Simulation summary

| Formula | Space group | System | measured | Theory | Result |
|---|---|---|---|---|---|
| beta-MoB | Cmcm, no. 63 | - | MoB (I41/amd): volume 10.23 Å³/atom (diffraction) | GGA-PBEsol | mean atomic volume 10.2 Å3/atom |
| tetragonal GeO2 | - | - | band gap 4.68 eV (rutile, 10 K, optical absorption) | GW (G0W0 from PBE) | theoretical E_gap 3.63 eV |
| antifluorite Na2O | - | at a pressure of 15 GPa | - | PBE+D3 | effective mass of electrons 0.39 m0 |
| CaSn | Cmcm, no. 63 | - | - | GGA-PBEsol | electronic density of states near the Fermi level (within about 0.2 eV) 0.537 states/eV per atom; Hill shear modulus 24.14 GPa; Hill-averaged Young's modulus 60.72 GPa; Voigt-Reuss-Hill Poisson ratio ν_VRH 0.258; v_L (polycrystal) 4.058 km/s; aggregate shear-wave velocity V_S 2.319 km/s |